DFT results

When PdNi3Ge4 (Pm) (-0.8% uniaxial strain along [100]) is calculated with PET-OMat-S (machine-learned potential), the atomic volume is 14.4 Å³/atom. We ran PET-OMat-S (machine-learned potential) on NiRu<sub>2</sub>PtSi<sub>4</sub> (Pm, monoclinic) and found that its atomic volume is 13.7 Å³/atom. We ran PET-MAD-S 1.6 (machine-learned potential) on PtPd2Cd (C2/m) (+2.25% biaxial strain in the (100) plane) and found that its atomic volume is 16.4 Å³/atom. We ran optB88-vdW on ordered CdS<sub>0.25</sub>Se<sub>0.25</sub>Te<sub>0.5</sub> (Pm, monoclinic) and found that its formation energy from the elements is -0.58 eV per atom. When NiNa<sub>2</sub>RbO<sub>3</sub> (Pmmn, orthorhombic) is calculated with r²SCAN, the magnetization M is 0.00 μB per atom. When W<sub>3</sub>ZrN<sub>4</sub> (C2/m, monoclinic) is calculated with GGA-PBEsol, the frequency of the lowest Γ-point optical mode (negative values denote imaginary frequencies) is -67.66 1/cm. We ran GGA-PBEsol on FeBaO<sub>3</sub> (P6<sub>3</sub>/mmc, hexagonal) and found that its DOS within ~0.2 eV of E<sub>F</sub> is 0.303 states/eV per atom, its electron spin polarization in an energy window around E<sub>F</sub> is -99.98 % and its maximum local spin moment is 1.674 Bohr magnetons. We ran GGA-PBEsol on PbHg4SeTe4 (R3m) and found that its atomic volume is 35.5 Å³/atom. In experiments on CdTe (F-43m), the static permittivity is 10.2 (zincblende, 300 K). When zinc-blende CdTe (F-43m) is calculated with GGA-PBEsol (remark: doubtful), the ε<sub>s</sub> is 12.2. We ran GGA-PBEsol on NiPtSi<sub>2</sub> (Pmc2<sub>1</sub>, orthorhombic) (uniaxial strain ε = +3.6% along [010]) and found that its DOS within ~0.2 eV of E<sub>F</sub> is 0.287 states/eV per atom, its E<sub>strain</sub> is 9.603 meV/atom and its stress along the uniaxial loading direction (positive for tension) is 6.097 GPa. We ran GGA-PBE on MnV2O6 (C2/m) (at 12 GPa) and found that its maximum local spin moment is 4.042 Bohr magnetons. We ran r²SCAN on corundum-type Ta<sub>2</sub>Mg<sub>4</sub>O<sub>9</sub> (under biaxial strain of +1.2% in the (11-20) plane) and found that its E<sub>strain</sub> is 2.679 meV/atom and its average in-plane normal stress (+ tensile, − compressive) is 3.584 GPa. When ordered W<sub>0.5</sub>Mo<sub>0.5</sub>Se<sub>1.5</sub>Te<sub>0.5</sub> (P3m1, trigonal) (uniaxial strain ε = -2.4% along [0001]) is calculated with PET-OMAD-S+D3(BJ) (machine-learned potential), the atomic volume is 19.4 Å³/atom. When tetragonal CsO2 (I4/mmm) is calculated with GGA-PBEsol, the DOS within ~0.2 eV of E<sub>F</sub> is 2.098 states/eV per atom and the avg. Fermi velocity v<sub>F</sub> is 0.979 10⁵ m/s. As measured, CdIn2Te4 (I-4) has a volume of 34.10 Å³/atom (diffraction). We ran PET-MAD-S 1.6 (machine-learned potential) on CdIn2Te4 (Ama2) and found that its atomic volume is 36.3 Å³/atom. We ran GGA-PBEsol on fluorite-type Ga<sub>2</sub>Pt and found that its bulk modulus K is 130 GPa. When GaB3N3Sb (Pmm2) is calculated with r2SCAN+D3(BJ) (remark: doubtful: it includes the strain energy of another functional's geometry), the formation energy from the elements is -0.23 eV per atom. As measured, KBrF4 (I4/mcm) has a volume of 17.63 Å³/atom (diffraction). When KBrF4 (I4/mcm) is calculated with r²SCAN, the atomic volume is 17.4 Å³/atom. We ran MS2 on Zr5Sn3 (P63/mcm) and found that its DOS within ~0.4 eV of E<sub>F</sub> is 0.580 states/eV per atom. When Sn<sub>2</sub>Cu<sub>3</sub>Ni<sub>3</sub> (Pm, monoclinic) (uniaxial strain ε = -1% along [001]) is calculated with MACE-MPA-0 (machine-learned potential), the E<sub>strain</sub> is 0.576 meV/atom and the stress along the uniaxial loading direction (positive for tension) is -1.399 GPa. When ordered ZnS<sub>0.5</sub>Se<sub>0.5</sub> (P-4m2, tetragonal) (ordering with P-4m2 symmetry, 67% of pairs unlike) is calculated with Stillinger-Weber (force field), the atomic volume is 21.5 Å³/atom. When WVNb<sub>3</sub>C<sub>5</sub> (R3m, rhombohedral) is calculated with AM05, the DOS within ~0.2 eV of E<sub>F</sub> is 0.456 states/eV per atom. We ran MACE-MPA-0 (machine-learned potential) on AlTa<sub>8</sub>TiC<sub>6</sub> (P-6m2, hexagonal) and found that its atomic volume is 12.9 Å³/atom. When alpha-Zr (under biaxial strain of -1.2% in the (0001) plane) is calculated with LDA (remark: without LO-TO splitting), the highest-frequency Γ mode without LO–TO splitting is 173 1/cm. We ran optB88-vdW on ordered PtSi<sub>0.25</sub>Ge<sub>0.75</sub> (Pm, monoclinic) (under biaxial strain of +3% in the (100) plane) and found that its DOS within ~0.2 eV of E<sub>F</sub> is 0.376 states/eV per atom, its E<sub>strain</sub> is 14.95 meV/atom and its average in-plane normal stress (+ tensile, − compressive) is 4.311 GPa. We ran GGA-PBE on SnC9Si6 (P3m1) and found that its DOS within ~0.4 eV of E<sub>F</sub> is 0.135 states/eV per atom. When NbHfPb<sub>2</sub>O<sub>6</sub> (P4/mmm, tetragonal) (under biaxial strain of +0.75% in the (001) plane) is calculated with PET-MAD-S 1.6 (machine-learned potential), the atomic volume is 13.8 Å³/atom. We ran PBE+D3(BJ) on ordered NbWSe<sub>3.5</sub>Te<sub>0.5</sub> (Cm, monoclinic) (under biaxial strain of -3% in the (100) plane) and found that its calculated band gap is 0.00 eV. We ran GGA-PBE on GaBP2 (P-4m2) and found that its θ<sub>D</sub>^el is 613.6 K and its hole effective mass m<sub>h</sub>* harmonically averaged over directions is 0.244 m0. We ran PBE+D3(BJ) on ordered AlSe<sub>0.5</sub>S<sub>0.5</sub> (R3m, rhombohedral) and found that its elastic tensor component C<sub>13</sub> is 9.45 GPa, its elastic tensor component C<sub>33</sub> is 36.33 GPa and its elastic tensor component C<sub>44</sub> is 9.32 GPa. When rutile CoF<sub>2</sub> (under biaxial strain of -4.5% in the (001) plane) is calculated with HSEsol (remark: doubtful: the step to a band edge, which was taken from another method's bands, may not hold here), the calculated band gap is 4.66 eV. When ordered Hf<sub>0.5</sub>Zr<sub>0.5</sub>GeO<sub>4</sub> (Pmmm, orthorhombic) (under biaxial strain of +2% in the (001) plane) is calculated with GGA-PBEsol, the calculated band gap is 0.58 eV.